| Crystal | Symmetry | Case | Method | Remark | Result | experimental value |
|---|---|---|---|---|---|---|
| KLiTe | P4/nmm | - | rev-vdW-DF2 | - | electron effective mass 0.24 mₑ | - |
| Mo2AsP | P-6m2 | with the lattice vectors of Ta2AsP | r2SCAN | - | intrinsic resistivity at 300 K 19.2 μΩ·cm | - |
| T2-MgAl2C2 | P-3m1 | +1% uniaxial strain along [11-20] | PBEsol | - | bulk elastic modulus 135 GPa | - |
| CaCN2 | R-3m | uniaxially strained by +4.5% along [0001] | PET-OMat-S (machine-learned potential) | - | volume 15.1 Å³/atom | unstrained CaCN2 (R-3m): volume 14.54 Å³/atom (diffraction) |
| hcp Lu | - | pressurized to 1.5 GPa | PBE+D3 | - | volume 26.9 Å³/atom | Lu (P63/mmc) at ambient pressure: volume 29.69 Å³/atom (diffraction) |
| antifluorite Li2Se | - | - | r2SCAN | - | volume 18.1 Å³/atom | volume 18.05 Å³/atom (diffraction) |
| InN | - | uniaxially strained by +3.6% along [11-20] | PBEsol | - | volume 15.6 Å³/atom | unstrained InN (P63mc): volume 15.39 Å³/atom (diffraction) |
| InGaN2 | P3m1 | -1% biaxial strain parallel to (0001) | PBEsol on HSE06 bands + SOC | - | electron mobility averaged over all directions at 300 K 1659 cm2/V·s; average in-plane electron mobility at 300 K (strain plane) 1525 cm2/V·s; out-of-plane electron mobility at 300 K under in-plane strain 1927 cm2/V·s; orientation-averaged mobility of holes at 300 K 48.22 cm2/V·s; μ_h (strain-plane average, 300 K) 55.87 cm2/V·s; hole mobility μ_⊥ at 300 K (perpendicular to the strain plane) 32.90 cm2/V·s | - |
| zinc-blende GaP | F-43m | +0.8% biaxial strain in the (001) plane | HSE06@PBE | - | calculated band gap E_g 2.12 eV | unstrained GaP (zinc blende, F-43m): band gap 2.26 eV (indirect) |
| ZrMoC2 | P-6m2 | - | PET-OMat-S (machine-learned potential) | - | formation energy per atom -0.47 eV per atom | - |
| rock salt TaC | Fm-3m | - | PBEsol | without LO-TO splitting | highest-frequency Γ mode without LO–TO splitting 561 cm^-1 | - |
| α-Cr | - | - | PBEsol | - | cell length a 2.812 Å; density ρ 7.765 g/cc; mean nearest-neighbor separation 2.435 Å; Cr–neighbour distance averaged over the 8 closest atoms 2.435 Å | a = 2.878 Å (bcc (α), 255 K, iodide-process sample, not very pure), density 7.1 g/cm³ (given as specific gravity) |
| TiTa2NbN4 | I-4m2 | on the lattice of TiTa2NbC4 | r2SCAN | - | D(E) averaged from about 0.2 eV below to about 0.2 eV above E_F 0.473 states/eV per atom | - |
| rock salt NaBr | Fm-3m | - | PBEsol | - | cell length a 5.916 Å; density ρ 3.301 g/cc; mean nearest-neighbor separation 2.958 Å; shortest Na nearest-neighbour distance 2.958 Å; maximum distance from Na to its first-shell neighbors 2.958 Å | a = 5.96 Å (cubic, single crystal), density 3.205 g/cm³ (cubic, 290.65 K) |
| AlSb | - | +1.8% shear deformation between [001] and [110] | PBE | - | calculated lowest direct band-gap energy E_dir 1.179 eV | unstrained AlSb (F-43m): smallest direct gap 2.22 eV (300 K, optical) |
| ZnO | - | +0.8% biaxial strain parallel to (0001) | PBE | - | directionally averaged hole effective mass (harmonic mean) 0.442 mₑ | unstrained ZnO (P63mc): hole mass 0.59 m_e (overall value) |